First-principles data

- TiIr (Cmmm): GAM density of states within about 0.2 eV of the Fermi level 0.860 states/eV per atom, mean Fermi velocity 3.594 10⁵ m/s, shear modulus (Hill average) 100.5 GPa, Young's modulus (Hill average) 260.2 GPa, Poisson's ratio (Hill average) 0.295, longitudinal speed of sound in a polycrystal 5.085 km/s
- Hg<sub>4</sub>Zn<sub>2</sub>SeTe<sub>5</sub> (Cm): N12 theoretical band gap 0.00 eV
- TaNbMo<sub>2</sub> (P4/mmm): DFT-HSE06 theoretical band gap 0.00 eV
- KNa<sub>4</sub>Cl<sub>5</sub> (R-3m): PET-MAD-S 1.6 (machine-learned potential) formation energy -2.13 eV/atom
- InAl<sub>4</sub>P<sub>5</sub> (I-4): DFT-PBEsol bulk modulus 83 GPa
- SnZrS<sub>2</sub>Te<sub>2</sub> (Cm): DFT-r2SCAN density of states within about 0.2 eV of the Fermi level 0.180 states/eV per atom
- PbSiO4 (Cmmm): GW (G₀W₀@HSE06) theoretical smallest direct gap 1.852 eV
- 2H-molybdenum(IV) telluride (P6<sub>3</sub>/mmc), uniaxial [1-100] strain of -1.5%: DFT-HSE06 theoretical band gap 1.21 eV [observed: unstrained MoTe2 (P63/mmc): band gap 0.94 eV (room-temperature photoluminescence)]
- V<sub>2</sub>Ni<sub>4</sub>AlGa<sub>5</sub> (I4/mmm): DFT-PBEsol longitudinal speed of sound in a polycrystal 5.785 km/s, transverse speed of sound in a polycrystal 2.974 km/s, elastic Debye temperature 428.6 K
- Mo2GaC (P-6m2): HSE03 (remark: doubtful: it includes the strain energy of another functional's geometry) energy relative to the R3m structure 77.11 meV/atom
- Hf<sub>2</sub>Sn (Cmmm): SG4 density of states within about 0.2 eV of the Fermi level 0.655 states/eV per atom
- Sr<sub>2</sub>AuBiO<sub>6</sub> (C2/m): DFT-HSE06 theoretical band gap 2.95 eV